DFT results

SevenNet-0 (machine-learned potential) predicts that Ni3Pt2Co3 (Pm, #6) has an atomic volume of 12.4 Å³/atom.

DFT (PBE) predicts that AlScLa2O6 (P4/mmm, #123) has a reciprocal of the direction-averaged inverse hole effective mass of 0.777 m_0.

PET-MAD-S 1.6 (machine-learned potential) gives CdSrNa2Sb2 (Pmc21, #26) an E_f of -0.78 eV per atom.

DFT-LDA predicts that ordered SnS1.25Se0.75 (Cm, #8) (Cm order with 54% unlike pairs) has an E_f of -0.43 eV per atom.

Measurements on MnNi3 (Pm-3m) find a volume of 11.60 Å³/atom (diffraction). r²SCAN+rVV10 predicts that L12 MnNi3 (Pm-3m) has an atomic volume of 11.1 Å³/atom.

DFT (PBEsol) predicts that ZrTiN2 (P4/mmm) (-1.5% uniaxial strain along [001]) has a mean ε_trans of 0.234 %.

DFT-LDA predicts that GeBi3SbTe7 (P3m1) (+2.4% uniaxial strain along [11-20], other dimensions held) (remark: doubtful: the gap is so narrow that the bands may be inverted) has a reciprocal of the direction-averaged inverse hole effective mass of 0.071 m_0.

MACE-MPA-0 (machine-learned potential) gives γ-bismuth pyrostannate (+2% uniaxial strain along [001]) an atomic volume of 14.1 Å³/atom.

Experimentally, Fe2SiO4 (Fd-3m) has a volume of 9.98 Å³/atom (293 K, diffraction). DFT (PBE) predicts that gamma-Fe2SiO4 (Fd-3m) has an atomic volume of 10.1 Å³/atom.

DFT (PBEsol) predicts that Ag2Li4BiSb (P4/nmm) has an atomic volume of 17.7 Å³/atom.

Experiment gives Pt (Fm-3m) a shear modulus of 63.12 GPa (298 K), a Young's modulus of 170 GPa (fcc, 293 K), a C11 of 346.7 GPa (single crystal, 300 K) and a C12 of 250.7 GPa (fcc, 298 K). DFT-LDA gives fcc platinum a DOS near E_F (about ±0.2 eV) of 1.748 states/eV per atom, an avg. Fermi velocity v_F of 4.452 10⁵ m/s, a Hill-averaged shear modulus G_H of 72.74 GPa, a polycrystalline Young's modulus (Hill) of 202.7 GPa, a stiffness matrix element C11 of 383.7 GPa and a stiffness matrix element C12 of 282.0 GPa.

HSE06@PBE gives PbGeO2 (Cm, #8) a theoretical smallest direct gap of 2.450 eV.